Simulation summary

When Fe₈Pt₆CoPd (#2) is calculated with r2SCAN+rVV10 (remark: doubtful: it includes the strain energy of another functional's geometry), the energy of formation is -0.27 eV/atom. When a (100) slab of Pd₇CuP₂ (#139) (thickness t = 7.8 Å) is calculated with PBEsol, the surface energy is 1.45 J/m2. When ordered Hg₀.₄Zn₀.₁Cd₀.₅S₀.₆Te₀.₄ (#8) is calculated with SevenNet-0 (machine-learned potential), the energy of formation is -0.39 eV/atom. We ran LDA on YSc₂RhAl₃Si₂ (#38) and found that its density of states within about 0.4 eV of the Fermi level is 0.352 states/eV per atom. When a P atom occupying a S lattice site in ordered BeS₀.₅Se₀.₅ (#115) (1 of 16 replaced) is calculated with r2SCAN+D4, the net spin moment of the cell is 1 μB and the largest spin moment on one atom is 0.292 μB. We ran HSE06 on a (010) slab of Y₂ZnSn (#11) (thickness t = 8.4 Å) and found that its density of states within about 0.2 eV of the Fermi level is 0.696 states/eV per atom. We ran HSE06 on Na4Al2Sc2Te3Se5 (Cm) and found that its density is 4.297 g/cm³, its mean distance to the nearest neighbour is 2.765 Å, its lattice constant a is 13.83 Å, its lattice constant b is 7.891 Å, its lattice constant c is 8.473 Å and its β of the conventional cell is 122.1 °. We ran HLE16 on the (010) surface of SrZnO2 (Pnma) (5.0 Å film) and found that its calculated band gap is 2.36 eV. Measurements on SrZnO2 (Pnma) find a band gap of 3.95 eV (nanostructure, optical absorption edge). We ran PBEsol on a (10-10) slab of LiGaPb₂O₆ (#162) (thickness t = 14.0 Å) and found that its ionization energy is 6.39 eV. We ran PET-OMat-S (machine-learned potential) on Co₅Ir₇ (#65) and found that its bulk modulus is 228 GPa. We ran r2SCAN on CaNiCu₄ (#187) and found that its density of states within about 0.4 eV of the Fermi level is 0.364 states/eV per atom. We ran HSE06 on a (0001) film of Au₈AgZn₆ (thickness: approx. 11 Å, indexing: ordered cell, substitution: Cu for outermost Au) and found that its calculated band gap is 0.00 eV.